Calculated properties

## Sc3InO6 [R3]
PBE results
lattice constant a: 5.418 Å
lattice constant c: 14.51 Å
density: 4.670 g/cm³
mean distance to the nearest neighbour: 2.087 Å

## tetradymite-type Sb2SeTe2 [R-3m]
PBE+D3(BJ) results
lattice constant a: 4.188 Å
lattice constant c: 29.31 Å
density: 6.465 g/cm³
mean distance to the nearest neighbour: 2.987 Å
shortest distance from Te to its first shell of neighbours: 2.985 Å
longest distance from Te to its first shell of neighbours: 2.985 Å
measured: a = 4.178, c = 29.896 Å (rhombohedral tetradymite, 300 K, hexagonal setting, powder XRD)